Simulation summary

| crystal | symmetry | case | theory | remark | result | lab value |
|---|---|---|---|---|---|---|
| NbSn4S8Se2 | P3m1 | - | LDA | - | electronic density of states near the Fermi level (within about 0.4 eV) 0.177 states/eV per atom | - |
| CaCu2Se2 | P-3m1 | on the lattice of CaCu2S2 | HSE06 | - | average nearest-neighbor distance 2.491 Å; average Se-site bond length (4 nearest neighbors) 2.418 Å | - |
| Ti3V3MoCo | Fmm2 | - | HSE06 | - | electronic density of states near the Fermi level (within about 0.4 eV) 0.790 states/eV per atom | - |
| KPtAu3C6N6 | P312 | - | r2SCAN | - | density ρ 5.241 g/cm3; average nearest-neighbor distance 1.468 Å; cell length a 6.712 Å; average Pt-site bond length (6 nearest neighbors) 2.168 Å | - |
| In2CS | I-42d | uniaxially strained by +4.5% along [110] | r2SCAN | - | effective mass of electrons 0.08 mₑ | - |
| ordered In0.25Ga0.75Sb0.75As0.25 | R3m | -3% [11-20] uniaxial strain, lateral dimensions fixed | HSE06 | - | calculated smallest valence-to-conduction band gap at the same k-point 0.575 eV | - |
| ordered Sn0.5Si0.5O2 | P312 | (0001) biaxial strain, ε = -3% | PBEsol | - | effective mass of electrons 0.52 mₑ | - |
| LiNiC2O6 | R-3 | - | rMS-RPBEl | - | calculated bandgap 0.0 eV | - |
| ordered GaP0.875Sb0.125 | I-42m | (001) biaxial strain, ε = -0.8% | PET-OMAD-S (machine-learned potential) | - | total energy per atom referenced to zero strain 0.997 meV/atom; average in-plane stress (tensile positive) -0.960 GPa | - |
| ordered WVS0.5Te3.5 | P3m1 | - | rev-vdW-DF2 | - | formation energy -0.3 eV atom⁻¹ | - |
| TaVSi3C5 | P3m1 | - | r2SCAN | - | volume 11 Å^3/atom | - |
| V2MoSe6 | P-1 | - | r2SCAN+rVV10 | - | volume 20 Å^3/atom | - |
| MoPt5 | P-62m | - | MACE-MPA-0 (machine-learned potential) | without LO-TO splitting | highest Γ-point phonon frequency 167 cm^-1 | - |
| CaYAg2Ga4 | Amm2 | uniaxially strained by -1.5% along [100] | PET-MAD-S 1.6 (machine-learned potential) | - | volume 19 Å^3/atom | - |
| Nb2Fe3Co | R-3m | - | MACE-MPA-0 (machine-learned potential) | - | formation energy -0.1 eV atom⁻¹ | - |
| FeCo2Ga4 | I4/mmm | +1.2% biaxial strain in the (001) plane | r2SCAN | doubtful | electronic density of states near the Fermi level (within about 0.2 eV) 0.297 states/eV per atom; spin polarization near the Fermi level -62.81 %; maximum local spin moment 1.829 μ_B | - |
| Sr3Bi2O4Te2 | R-3m | - | r2SCAN+D4 | - | direction-averaged hole mass mh (harmonic mean) 0.257 mₑ | - |
| Cs2RbCuF6 | Fm-3m | - | MGGAC | - | net magnetization 0.2 μ_B/atom | - |
| C4H12Br4FeP | F-43m | - | rVV10 | - | net magnetization 0.2 μ_B/atom | - |
| scheelite-type YVO4 | I41/a | -4.5% uniaxial strain along [001] | DD-RSH-CAM | - | calculated smallest valence-to-conduction band gap at the same k-point 5.728 eV | YVO4 (I41/amd): optical gap 3.78 eV (at an unstated temperature, by optical absorption, on a single crystal) |
| ScFe2CoC | P4/mmm | - | SevenNet-l3i5 (machine-learned potential) | without LO-TO splitting | highest Γ-point phonon frequency 498 cm^-1 | - |
| TiMnRh2 | P4/mmm | - | LDA | not the ground state; doubtful: it relaxed to a cell whose proportions differ from the given one's by over 8% | net magnetization 0.7 μ_B/atom | - |
| Zr2Au2C | R-3m | cell parameters taken from Ti2Au2C | HSE06 | - | calculated bandgap 0.0 eV | - |
| Bi2SO5 | P1 | pressure: 7.5 GPa | r2SCAN | - | effective mass of electrons 0.53 mₑ | - |
| ordered Pd2AgZn0.5Cd0.5 | P4/mmm | - | optB86b-vdW | - | volume 16 Å^3/atom | - |
| Hf2CN4 | P-3m1 | (0001) biaxial strain, ε = +2% | r2SCAN0 | - | calculated bandgap 4.4 eV | - |
| GeSnC | F222 | - | r2SCAN | - | volume 18 Å^3/atom | - |
| IrGe | P63mc | - | PET-OMAD-S (machine-learned potential) | - | total-energy difference E − E_Pnma 655.3 meV/atom | - |
| Ti2Cu3Ag3 | Pmm2 | (001) biaxial strain, ε = +2.4% | MACE-MPA-0 (machine-learned potential) | - | total energy per atom referenced to zero strain 9.507 meV/atom; average in-plane stress (tensile positive) 3.957 GPa | - |
| Co3CuInSb | P3m1 | - | vdW-DF-cx | - | volume 14 Å^3/atom | - |
| Ru2AgCu4 | R3m | (0001) biaxial strain, ε = +1.5% | r2SCAN | - | volume 13 Å^3/atom | - |
| scandium oxide fluoride | R-3m | - | r2SCAN | - | elastic stiffness constant C33 197.6 GPa; elastic stiffness constant C44 110.2 GPa; Poisson's ratio (Hill) 0.317; longitudinal sound speed in the polycrystalline material 7.944 km s⁻¹; transverse elastic wave velocity in the polycrystal 4.114 km s⁻¹; elastic Debye temperature θD 620.0 K | - |